Computed values

1. Hf3Ta3Ti2 (space group Pmmm, orthorhombic), (1,1) superlattice: DFT-PBE formation energy per atom 0.15 eV atom⁻¹
2. Pb (space group Fm-3m): DFT-PBEsol atomic volume 30.2 Å3/atom; vs experimental value: volume = 30.32 Å³/atom (diffraction)